First-principles data

- SrAg2SiS4 [I222]: r²SCAN+D3(BJ) (remark: doubtful: it includes the strain energy of another functional's geometry) formation energy per atom -1.08 eV/atom
- Sn2PtS4Se2 [P3m1]: HSE06+D3(BJ) V/N 21.1 Å³ per atom
- Cu3AlNi2 [P3m1], on the lattice of Ru3AlNi2: DFT-r2SCAN average distance from each atom to its closest neighbor 2.523 Å, average distance from the Cu site to its 12 nearest neighbors 2.637 Å
- FePt2Rh intermetallic [I-4m2], at a pressure of 4 GPa: DFT-r2SCAN lowest zone-center optical phonon frequency (negative if imaginary) 125.9 1/cm
- Ba3As2O8 [R-3m]: DFT-PBEsol (remark: without LO-TO splitting) maximum zone-center phonon frequency (no LO-TO splitting) 812 1/cm
- CdLaAuGa [F-43m]: DFT-r2SCAN crystal density 9.445 g/cm³, average distance from each atom to its closest neighbor 3.092 Å, a 7.142 Å, average distance from the Cd site to its 8 nearest neighbors 3.092 Å
- Cd4HgS3Te2 [R3m]: HISS+SOC V/N 28.7 Å³ per atom
- Ta3Mo5 intermetallic [Fmmm]: DFT-PBEsol (remark: without LO-TO splitting) maximum zone-center phonon frequency (no LO-TO splitting) 248 1/cm
- AcCuOTe [P4/nmm], (001)-plane biaxial strain: +2%: DFT-PBEsol lowest zone-center optical phonon frequency (negative if imaginary) -30.70 1/cm
- Ba3Lu4O9 (barium lutetium oxide) [R3], +0.75% shear, axes [1-100] and [0001]: DFT-PBEsol (remark: without LO-TO splitting) maximum zone-center phonon frequency (no LO-TO splitting) 671 1/cm
- Cs2Pb2Cl5Br [Amm2]: AM05 reciprocal of the direction-averaged inverse hole effective mass 0.251 m_e
- N4I3BrCl4 [P-1]: HSE06+D3(BJ) formation energy per atom -0.25 eV/atom
- Sc2C3N6 [C2/m]: PET-MAD-S 1.6 (machine-learned potential) formation energy per atom -0.86 eV/atom
- CdZn5Se6 (cadmium zinc selenide) [P3m1]: DFT-PBEsol lowest zone-center optical phonon frequency (negative if imaginary) 27.64 1/cm, mean phonon thermal conductivity κph at a temperature of 300 K 6.948 W/(m·K), κL perpendicular to c at room temperature 7.827 W/(m·K), mean phonon thermal conductivity κph at room temperature, excluding phonon-isotope scattering 7.182 W/(m·K) [observed: CdZn5Se6 (alloy, F-43m): thermal conductivity = 3.946 W/(m K) (295 K, photopyroelectric diffusivity and effusivity)]
- Ti4NiAu intermetallic [P4/mmm]: DFT-r2SCAN (remark: without LO-TO splitting) maximum zone-center phonon frequency (no LO-TO splitting) 318 1/cm
- Y2MgAl intermetallic [P4/mmm]: DFT-HSE06 V/N 25.3 Å³ per atom
- SrFI [P4/nmm]: DFT-PBEsol V/N 26.2 Å³ per atom
- Pb3SrTa2O9 [P63/m]: r²SCAN+rVV10 electron band mass 2.84 m_e
- NaBiF4 (sodium bismuth fluoride) [I41/amd]: DFT-PBEsol compression modulus 62 GPa
- LaAgCdSb2 (lanthanum silver cadmium antimonide) [P3m1], +4.5% shear, axes [11-20] and [1-100]: DD-r²SCANH calculated Eg^dir 0.952 eV
- ZrPtPdZn intermetallic [I-4m2]: revTPSS (remark: doubtful: it includes the strain energy of another functional's geometry) formation energy per atom -0.79 eV/atom
- GaAlNAs [P-4m2]: DFT-r2SCAN formation energy per atom -0.46 eV/atom
- NbAuAl2 intermetallic [P4/mmm]: DFT-HSE06 lowest zone-center optical phonon frequency (negative if imaginary) 79.40 1/cm
- KMgCuSe2 (potassium magnesium copper selenide) [P2/c], at a pressure of 2 GPa: DFT-PBEsol (remark: without LO-TO splitting) maximum zone-center phonon frequency (no LO-TO splitting) 362 1/cm